First-principles data

Al4InAs4Sb (No. 160); LDA; calculated Eg (direct) 0.630 eV
NiCu2SiO4 (No. 10); r2SCAN (remark: doubtful); harmonic mean of the directional hole effective masses 1.003 m_0
SnHgCuAgS4 (No. 82); MACE-MPA-0 (machine-learned potential); C44 24.50 GPa; Poisson's ratio (Voigt–Reuss–Hill average) 0.359; vL (polycrystal) 3.723 km s⁻¹; transverse acoustic velocity vT in polycrystalline form 1.744 km s⁻¹; θD from the mean sound velocity 203.7 K
InSc3N4 (No. 139); PET-OMat-S (machine-learned potential); wavenumber of the lowest-lying optical phonon at the Brillouin zone centre (negative if imaginary) 170.6 cm-1; lattice thermal conductivity at 300 K, averaged over x, y and z 13.60 W/(m K); basal-plane (⊥ c) lattice thermal conductivity at T = 300 K 14.22 W/(m K); lattice thermal conductivity κL along c at 300 K 12.37 W/(m K); mean phonon thermal conductivity κph at 300 K, excluding phonon-isotope scattering 13.61 W/(m K)
Ge3Sn5 (No. 160); GFN1-xTB (tight binding); atomic volume 30.0 Å³/atom
altaite (lead telluride), +0.75% axial strain in the [110] direction; GFN1-xTB (tight binding); atomic volume 30.2 Å³/atom [expt.: unstrained PbTe (Fm-3m): volume 33.61 Å³/atom (298 K, diffraction)]
In2ZnSeS3 (No. 8); r2SCAN+D3(BJ)-ATM; electron band mass 0.19 m_0
Ga2Ti4VTa (No. 139), biaxially strained by -1% in the (001) plane; PBEsol+DMFT; largest long-lived d-shell local moment in the paramagnetic state 1.255 Bohr magnetons; maximum short-time (τ = 0) d-shell moment 2.197 Bohr magnetons; quasiparticle mass enhancement factor m*/mb 1.639
Au2MgCaBa (No. 119); r2SCAN; resistivity ρ at 300 K 36.7 μΩ cm
LaMg6Ca (No. 187); r2SCAN-L; mean density of states in a window of roughly ±0.2 eV centred on EF 0.832 states/eV per atom
Al4AuCu (I422); EAM (force field); wavenumber of the lowest-lying optical phonon at the Brillouin zone centre (negative if imaginary) 14.66 cm-1
MnCo2In3 (Cmmm); PBEsol (remark: without LO-TO splitting); ω_max(Γ) 262 cm-1
AuIrHf4 (No. 123); PBEsol; formation energy -0.55 eV atom⁻¹
NaKF2 (No. 166); RPA@r2SCAN; formation energy -2.62 eV atom⁻¹
AgPd (No. 227); WC (remark: doubtful); mean density of states in a window of roughly ±0.2 eV centred on EF 0.523 states/eV per atom
Ru4Sr2Si2AsP (No. 38), -3% axial strain in the [010] direction; PBEsol; atomic volume 17.5 Å³/atom
KRbO2 (No. 15), +2.25% axial strain in the [001] direction; PBEsol; atomic volume 20.2 Å³/atom
TiTe2Se (No. 11); vdW-DF3-opt2; mean density of states in a window of roughly ±0.4 eV centred on EF 0.307 states/eV per atom
Hf2NiAl3 (R-3m); r2SCAN; basal-plane resistivity due to electron-phonon scattering at 300 K 33.35 μΩ cm; ρc (phonon-limited, 300 K) 21.06 μΩ cm; electron-phonon coupling constant λ 0.341; electron mean free path at 300 K 5.404 nm
AlNi2Ti (No. 194); SevenNet-0 (machine-learned potential); C44 24.17 GPa; Poisson's ratio (Voigt–Reuss–Hill average) 0.396; vL (polycrystal) 6.041 km s⁻¹; transverse acoustic velocity vT in polycrystalline form 2.511 km s⁻¹; θD from the mean sound velocity 356.1 K [expt.: AlNi2Ti (Heusler, Fm-3m): Debye temperature 411 K]
CuRuHf2 (No. 225), -0.8% axial strain in the [110] direction; HSE06 (remark: without LO-TO splitting); ω_max(Γ) 166 cm-1
NiPtBa (No. 74); r2SCAN+rVV10; atomic volume 19.3 Å³/atom
diamond (carbon), applied [001]–[110] shear of +2.25%; PBEsol; E_strained − E_unstrained 5.085 meV per atom; σ_shear 12.89 GPa
NiPtF6 (R-3), +1.5% biaxial strain in the (10-10) plane, other dimensions held; PBEsol+DMFT; largest long-lived d-shell local moment in the paramagnetic state 1.918 Bohr magnetons; maximum short-time (τ = 0) d-shell moment 1.942 Bohr magnetons
Zn3CdSeS2Te (No. 8); r2SCAN; formation energy -0.73 eV atom⁻¹
SnCu2AgAu2 (No. 115); PBEsol; formation energy 0.16 eV atom⁻¹
Pb2SrTe3 (No. 71); PET-OMat-S (machine-learned potential); atomic volume 36.4 Å³/atom
Ga3In2P3O3 (No. 25); PBEsol; formation energy -0.81 eV atom⁻¹
SnCaSe2 (No. 166); PET-OMat-S (machine-learned potential); formation energy -1.19 eV atom⁻¹
MgAgGaS3 (Cm); r2SCAN; ω_max(Γ) of the simulation cell 394.5 cm-1
TaCu5Al4 (P4/mmm); r2SCAN; atomic volume 13.3 Å³/atom
Mg6SO3Se2 (No. 1); r2SCAN; static k value 8.0